Experiment gives BiSeBr (Pnma) a smallest direct gap of 1.54 eV (film, room-temperature photoluminescence peak). BiSeBr (bismuth selenide bromide) (space group Pnma, no. 62) was studied in HSE06, where its theoretical least direct gap equals 2.37 eV.

Within HSE06, La2Al3I12Br3 (space group R32, no. 155) is found to have a theoretical least direct gap of 4.28 eV.

Within r²SCAN+U, NiTiO2F2 (space group I41md, no. 109) is found to have a theoretical least direct gap of 3.11 eV.

Within HSE06, Cs3AuO2 (space group Ibam, no. 72) is found to have a theoretical least direct gap of 2.72 eV.

Within HSE06, Al(HF2)F2 (space group R3, no. 146) is found to have a theoretical least direct gap of 10.54 eV.

Within r²SCANh, Sr2LaNbO6 (space group R3, no. 146) is found to have a theoretical least direct gap of 5.20 eV, a density of 5.42 g/cm³ and an energy above competing phases of 25 meV/atom.

Within r²SCAN+rVV10, Na3Fe2S4 (space group Cm) is found to have a theoretical least direct gap of 1.54 eV.

Within HSE06, Cs4PtCN2 (space group C2/m, no. 12) is found to have a theoretical least direct gap of 2.52 eV.